Calculated properties

DFT-r2SCAN run on tavorite Fe(SO4)F (space group C2/c) finished: maximum local moment m_max = 3.95 Bohr magnetons, J_s = 0.00 T, magnetic energy difference ΔE = E_other − E_FM (lowest-energy other order) = -84 meV per magnetic atom [measured: ordered moment 4.32 μB (for Fe, 2 K, neutron powder diffraction)]
DFT-r2SCAN run on Tc3Os (space group P63/mmc) finished: ΔH_f = -0.07 eV per atom
DFT-r2SCAN run on Hg4CdSeS4 (space group C2) finished: magnetic moment = 0.00 Bohr magnetons per atom
r2SCAN+rVV10 run on CsFeSe2 (space group C2/m) finished: maximum local moment m_max = 3.33 Bohr magnetons, J_s = 0.00 T, magnetic energy difference ΔE = E_other − E_FM (lowest-energy other order) = -540 meV per magnetic atom
DFT-r2SCAN run on Sr3Ru2O7 (space group I4/mmm) (remark: the magnetic order is undecided) finished: magnetic moment = 0.34 Bohr magnetons per atom
DFT-HSE06 run on CdIn2Se4 (space group P-42m) finished: calculated minimum direct energy gap = 1.82 eV [measured: smallest direct gap 1.72 eV (photocurrent spectral response in a photoelectrochemical cell)]
DFT-HSE06 run on Pa2Mo2O11 (space group Pmm2) finished: calculated energy band gap = 3.11 eV
r2SCAN+rVV10 run on Ba2Sr3Cl9 (space group C2) finished: ΔH_f = -2.81 eV per atom
DFT-r2SCAN run on LuCoGa5 (space group P4/mmm) finished: mass density = 8.45 g/cm^3, energy relative to competing phases = -24 meV/atom, cohesive energy of the solid = 3.75 eV per atom, N(E_F) = 0.25 per eV per atom
DFT-r2SCAN run on BaInPb (space group P6_3/mmc) finished: magnetic moment = 0.00 Bohr magnetons per atom
DFT-r2SCAN run on VNiB (space group P-62m) finished: volume per atom = 9.4 Å3/atom
DD-r2SCANH with spin-orbit coupling run on RbNi(SeH)Se (space group Cmce) finished: offset of the lowest direct gap above the band gap computed with DD-r²SCANH = 0.16 eV